DFT results

Compound	Space group	System	Functional	Calculated band gap [eV]	measured
monoclinic Rh₃Cu₇	C2/m, no. 12	(100) slab, 12.9 Å thin film	HSEsol	0.00	-
KAuCdS2	P2/c	(010) surface, 5.3 Å film	PBEsol	2.05	-
orthorhombic TaNbWVS₈	Pmm2, no. 25	-	LDA	0.00	-
trigonal TiVMo₂N₄	P3m1, no. 156	-	HSE06	0.00	-
tetragonal SrPbSe₂	P4/mmm, no. 123	-	r2SCAN+SOC	0.41	-
Al2BAs3	Imm2	(010) surface, 11.4 Å film	GW (G0W0 from r2SCAN)	1.56	-
tetragonal Pb₃SnSe₄	P4/mmm, no. 123	(110) slab, 15.1 Å thin film	HSE06	0.72	-
ZrTe3	P21/m	sheet, 1 layer	HSE06+D3(BJ)	0.00	bulk ZrTe3 (monoclinic, P21/m): band gap = 0 eV (a metal, no gap)
cubic Ti₃In	Pm3̄m, no. 221	(111) slab, 7.1 Å thin film	HSE03	0.00	-
cubic Mg₆Si₂N	Fm3̄m, no. 225	(111) slab, 9.8 Å thin film	r2SCAN	0.41	-
cubic CsKSiH₆	F4̄3m, no. 216	(110) slab, 11.4 Å thin film	HISS+SOC	3.61	-
monoclinic Cd₄HgS₃Te₂	Cm, no. 8	(010) slab, 4.3 Å thin film	PBEsol	1.93	-
GdBiO3	Cm	-	HSE06	4.06	GdBiO3 (fluorite-type cubic, Fm-3m): band gap = 2.25 eV (powder, UV-Vis diffuse reflectance)
Sn3AsTe2	-	(110) film, about 12 Å thick (on the ordered crystal's own axes)	HSE06	0.00	-
rhombohedral Bi₂S₂Te	R3m, no. 160	two-dimensional crystal, 2-layer stack	GW (G0W0 from r2SCAN)	0.93	-
Zr3Ni	Cmcm	(100) surface, 8.0 Å film	PBEsol	0.00	-